Calculated properties

crystal  symmetry  system  experimental value  theory  remark  result
InCu<sub>2</sub>Zr  Pmmm, #47  -  InCu2Zr (Fm-3m): volume 16.15 Å³/atom (diffraction)  HISS  -  volume 16.9 Å³/atom
Zn9Li  P4/mmm  -  -  DFT (PBEsol)  -  density of states within about 0.2 eV of the Fermi level 0.301 states/eV per atom
BiRbSeTe  R3m, #160  -  -  HSEsol  -  calculated smallest direct gap 1.919 eV
SrZnInSi2  Imm2  -  -  DFT (PBEsol)  -  bulk modulus 64 GPa
CaCuAgIn  F-43m  -  -  DFT (r2SCAN)  -  density 6.784 g/cm³; mean distance to the nearest neighbour 2.960 Å; lattice constant a 6.836 Å; mean distance from the Cu site to its 8 nearest neighbours 2.960 Å
Al<sub>2</sub>Zn<sub>4</sub>TiSc  P4/mmm, #123  -  -  DFT (PBEsol)  -  volume 15.2 Å³/atom
Cd<sub>2</sub>SrBa<sub>2</sub>  P-3m1, #164  -  -  DFT (PBEsol)  -  volume 40.1 Å³/atom
RuMo  Pmmn, #59  -  -  vdW-DF2  doubtful: it includes the strain energy of another functional's geometry  formation energy 0.21 eV/atom
Zn2SiTe4  I-42m  -  -  LAK  -  formation energy -0.36 eV/atom
GaGe<sub>2</sub>Bi  I-42d, #122  on the lattice of GaGe2Sb  -  N12  -  density of states within about 0.2 eV of the Fermi level 0.086 states/eV per atom
AgTi  P4/mmm, #123  -  -  DFT (r2SCAN)  -  density of states within about 0.4 eV of the Fermi level 1.179 states/eV per atom; highest zone-centre vibration of the computed cell 262.7 cm⁻¹
LuRb<sub>3</sub>Cl<sub>6</sub>  R-3, #148  -  -  SevenNet-0 (machine-learned potential)  without LO-TO splitting  highest zone-center phonon frequency 260 cm-1
Al<sub>2</sub>GaBP<sub>4</sub>  Pmm2, #25  at 4.5 GPa  -  DFT (r2SCAN)  -  volume 17.3 Å³/atom
La<sub>2</sub>Na<sub>2</sub>SSe<sub>3</sub>  P3m1, #156  -  -  DD-r2SCANH  -  calculated smallest direct gap 3.759 eV
NiMgP  I4/mmm, #139  -  -  PET-OMat-S (machine-learned potential)  without LO-TO splitting  highest zone-center phonon frequency 360 cm-1
Rb2AuCuSe2  C2/m  -  -  rev-vdW-DF2  -  volume 34.5 Å³/atom